cubic tungsten (W) (Im-3m, no. 229); WC; cell volume per atom 15.8 A^3/atom; vs observed: volume 15.85 Å³/atom (298 K, diffraction)
PdHg2Zn (Pmm2); MACE-MPA-0 (machine-learned potential); cell volume per atom 18.9 A^3/atom